[hybrid DFT (HSE06)] diboron trisulfide (space group C2, No. 5): calculated bandgap energy = 3.20 eV; vs expt.: B2S3 (phase not stated): band gap 3.7 eV
[hybrid DFT (HSE06)] CaCd₂P₂ (space group P3̄m1, No. 164): calculated bandgap energy = 1.61 eV; vs expt.: band gap 1.58 eV (powder, photoluminescence)